Simulation summary

Formula; Space group; Case; Theory; Remark; Result; expt.
ScBr2I; C2/m; -; r2SCAN+D3(BJ); -; electron effective mass 1.27 m₀; -
Ti2RhPtGa2; P-6m2; +2.4% biaxial strain in the (0001) plane; HSE06; -; calculated VBM–CBM gap 0.00 eV; -
SrMg2Sn2; I4/mmm; -; MACE-MPA-0 (machine-learned potential); -; "shear modulus (VRH average) 17.39 GPa; Hill-averaged Young's modulus 44.69 GPa; c11 63.59 GPa; c12 16.01 GPa; c13 20.64 GPa; c33 70.58 GPa"; -
Li2O; P42/mnm; biaxially strained by -2.4% in the (110) plane; PBE0; -; calculated VBM–CBM gap 5.81 eV; unstrained Li2O (Fm-3m): band gap = 8.0 eV
CV2; P-3m1; +1% uniaxial strain along [0001]; HSE12; -; frequency of the lowest Γ-point optical mode (negative values denote imaginary frequencies) 191.3 1/cm; -
Ta2Co; I4/mcm; -; PBEsol; -; average DOS within approximately ±0.4 eV of the Fermi level 0.913 states/eV per atom; -
RuCuBi2O6; R3; at 4 GPa; optPBE-vdW; not the ground state; "average DOS within approximately ±0.2 eV of the Fermi level 0.391 states/eV per atom; spin polarisation near the Fermi level 1.40 %; maximum atom-resolved spin moment 1.466 μB"; -
IrRh; R-3m; -; SCAN; -; "average DOS within approximately ±0.2 eV of the Fermi level 1.014 states/eV per atom; average band velocity magnitude at EF 6.629 10⁵ m/s"; -
MoPd6Zn; P4/mmm; -; HSE06; -; frequency of the lowest Γ-point optical mode (negative values denote imaginary frequencies) 102.8 1/cm; -
SrMg2InAl; I4mm; -; PBEsol; -; resistivity ρ at 300 K 17.7 μΩ cm; -
AlAgZn; P-6m2; -; HSE06; -; heat of formation 0.11 eV/atom; -
VIr2Zn; P4/mmm; biaxially strained by +1% in the (001) plane; r2SCAN; -; "average DOS within approximately ±0.2 eV of the Fermi level 0.734 states/eV per atom; average band velocity magnitude at EF 4.872 10⁵ m/s; ΔE vs. the undeformed cell 2.387 meV atom⁻¹; mean in-plane normal stress in the tension-positive convention 2.985 GPa"; -
Ti4MoWAl6; C2/m; -0.8% uniaxial deformation along [010]; EAM (force field); without LO-TO splitting; highest-frequency Γ mode without LO–TO splitting 293 1/cm; -
B33 NiTi; Cmcm; biaxially strained by -1.5% in the (001) plane; HSEsol; -; calculated VBM–CBM gap 0.00 eV; unstrained NiTi (phase not stated): band gap = 0 eV (metallic, no gap)
KSc2FeO6; R-3; -; HSE06; -; net magnetization 0.30 μB/atom; -
Pb3Ge2Se2Te3; Imm2; -; PET-MAD-S 1.6 (machine-learned potential); -; V/N 30.7 Å3/atom; -
CaAg2Te2; P-3m1; lattice fixed to that of SrAg2Te2; r2SCANh; -; calculated VBM–CBM gap 1.85 eV; -
rock-salt InAs; -; -4.5% uniaxial deformation along [110]; r2SCAN; -; V/N 22.6 Å3/atom; unstrained InAs (F-43m): volume = 27.79 Å³/atom (diffraction)
La6Ge2SeS3; C2; -; PBEsol; -; "aggregate compressional wave velocity VP 4.637 km/s; aggregate shear-wave velocity VS 2.622 km/s; θD^el 290.4 K"; -
LiNi2P2; Fmmm; -; SOGGA11; -; average DOS within approximately ±0.4 eV of the Fermi level 0.559 states/eV per atom; -
Ca2InCuP2; P-6m2; lattice fixed to that of Ca2AuCuP2; PBEsol; without LO-TO splitting; highest-frequency Γ mode without LO–TO splitting 396 1/cm; -
B2 ScIr; Pm-3m; -; PET-OMAD-S (machine-learned potential); -; "shear modulus (VRH average) 64.04 GPa; Hill-averaged Young's modulus 170.0 GPa; c11 218.1 GPa; c12 137.0 GPa; c44 86.98 GPa; ν_VRH 0.327"; -
AlGa3SbAs3; Pm; -; HSE06; -; V/N 24.4 Å3/atom; -
Ga4Al3P3Sb4; R3m; applied [0001]–[1-100] shear of +6.75%; SevenNet-l3i5 (machine-learned potential); -; "ΔE vs. the undeformed cell 9.009 meV atom⁻¹; τ_shear 1.658 GPa"; -
Fr6H2BrCl3; Cm; biaxially strained by +1.5% in the (100) plane; HISS; -; calculated VBM–CBM gap 3.97 eV; -
SrMg5P4; P-3m1; -; SG4; -; V/N 20.8 Å3/atom; -
Li2MgBr3Cl; Amm2; -; PBEsol; -; calculated VBM–CBM gap 4.58 eV; -
Ti3STe5; P3m1; -; rVV10; -; "density 5.623 g/cm3; mean nearest-neighbour distance 2.722 Å; a-axis lattice constant 3.743 Å; cell parameter along the c axis 19.81 Å; avg. 1NN shell distance (Ti site) 2.723 Å"; -
LiAgSr2As2; P-4m2; -; LDA; -; V/N 22.4 Å3/atom; -
Pd2InGaSn2; P-4m2; -; PBEsol; -; "average DOS within approximately ±0.4 eV of the Fermi level 0.369 states/eV per atom; highest Γ-point phonon frequency of the simulation cell 190.7 1/cm; alloy formation enthalpy from the F-43m parent compounds PdInSn and PdGaSn 7.052 meV atom⁻¹"; -
RhCu2; Immm; -; PBEsol; -; "average DOS within approximately ±0.2 eV of the Fermi level 1.067 states/eV per atom; average band velocity magnitude at EF 3.063 10⁵ m/s; Drude plasma energy ħω_p averaged over directions 5.579 eV; directionally averaged resistivity–mean free path product 7.313 10⁻¹⁶ Ω m²"; -
RbY2InS4; P-6m2; -; r2SCAN; -; static k value 17.9; -